Calculated properties

Task: estimate the r2SCANh result for delafossite CuFeO2 (space group R-3m) (remark: the magnetic order is undecided).
Answer: largest atomic moment 3.99 μB and magnetisation 0.00 T
Experimentally, CuFeO2 (R-3m) has an ordered moment of 4.4 μB (for Fe, by neutron diffraction) and a saturation moment per atom of 1.25 μB (delafossite, rhombohedral, powder, in a saturating field, 8 K, pulsed-field magnetization).

Q: What does r²SCAN give for Fe3Co2 (space group I4/mmm, tetragonal)?
A: The largest atomic moment is 3.07 μB, the magnetisation is 2.50 T, the size of the spin polarisation at Fermi level is 21 % and the lead of parallel spins over the best other order is 181 meV per magnetic atom.
Experiment gives Fe3Co2 (Im-3m) a saturation magnetisation of 2.45 T (film, electrodeposited with 3 g/L reducer additive, unannealed, under 0.8% boron, VSM).

Task: estimate the r²SCAN result for FePd2Pt5 (space group I4/mmm, tetragonal).
Answer: largest atomic moment 3.57 μB, magnetisation 0.58 T, size of the spin polarisation at Fermi level 8 % and lead of parallel spins over the best other order 13 meV per magnetic atom

Task: estimate the r2SCAN+U result for copper chromite (CuCr2O4) (space group I4_1/amd, tetragonal).
Answer: largest atomic moment 2.40 μB, magnetisation 0.82 T and lead of parallel spins over the best other order 4 meV per magnetic atom
Experimentally, it has an ordered moment of 2.61 μB (for Cr, the total of its ferrimagnetic and antiferromagnetic components, at 2 K, by neutron diffraction, on a powder) and a saturation moment per atom of 0.071 μB (tetragonal spinel (c/a < 1), approximate).

Task: estimate the r2SCAN+U result for Mg2VO3 (space group C2/m, monoclinic).
Answer: largest atomic moment 2.19 μB, magnetisation 0.00 T and lead of parallel spins over the best other order -202 meV per magnetic atom

Q: What does r²SCAN give for VFe6Ge (space group R-3m, rhombohedral)?
A: The largest atomic moment is 2.71 μB, the magnetisation is 1.61 T and the size of the spin polarisation at Fermi level is 49 %.

Q: What does r2SCAN+U give for nickel selenate (NiSeO4) (space group Cmcm, orthorhombic)?
A: The largest atomic moment is 1.72 μB, the magnetisation is 0.00 T and the lead of parallel spins over the best other order is -12 meV per magnetic atom.

Task: estimate the r2SCAN+U result for olivine iron phosphate (space group Pnma, orthorhombic).
Answer: largest atomic moment 3.97 μB, magnetisation 0.00 T and lead of parallel spins over the best other order -56 meV per magnetic atom
Experimentally, it has an ordered moment of 4.15 μB (for Fe, at 2 K, by neutron diffraction, on a powder).

Task: estimate the r²SCAN result for ScMnGe (space group P-62m, hexagonal).
Answer: largest atomic moment 3.55 μB, magnetisation 0.00 T, size of the spin polarisation at Fermi level 0.00 % and lead of parallel spins over the best other order -54 meV per magnetic atom

Task: estimate the r2SCAN+U result for spiroffite-type Co2Te3O8.
Answer: largest atomic moment 2.59 μB, magnetisation 0.00 T and lead of parallel spins over the best other order -15 meV per magnetic atom

Q: What does r2SCAN+rVV10 give for ZrTaO4 (space group P2_1/c, monoclinic) (remark: the magnetic order is undecided)?
A: The largest atomic moment is 0.15 μB, the magnetisation is 0.08 T, the size of the spin polarisation at Fermi level is 29 % and the lead of parallel spins over the best other order is 1 meV per magnetic atom.

Task: estimate the r2SCAN+U result for BaMn2Ru4O11 (space group Cc, monoclinic) (remark: the magnetic order is undecided).
Answer: largest atomic moment 3.86 μB, magnetisation 0.00 T and lead of parallel spins over the best other order -51 meV per magnetic atom

Task: estimate the r²SCAN result for Ca8N5 (space group C2/m, monoclinic) (remark: the magnetic order is undecided).
Answer: largest atomic moment 0.03 μB, magnetisation 0.03 T and size of the spin polarisation at Fermi level 65 %

Q: What does r2SCAN+U give for TaVO4 (space group I41md)?
A: The largest atomic moment is 1.54 μB, the magnetisation is 0.35 T and the lead of parallel spins over the best other order is 6 meV per magnetic atom.

Q: What does r²SCAN give for Co5Ga (space group C2/m, monoclinic)?
A: The largest atomic moment is 1.86 μB, the magnetisation is 1.46 T, the size of the spin polarisation at Fermi level is 58 % and the lead of parallel spins over the best other order is 61 meV per magnetic atom.

Q: What does r2SCAN+U give for CuFe2(PO4)3 (space group P-1, triclinic)?
A: The largest atomic moment is 4.00 μB, the magnetisation is 0.00 T and the lead of parallel spins over the best other order is -20 meV per magnetic atom.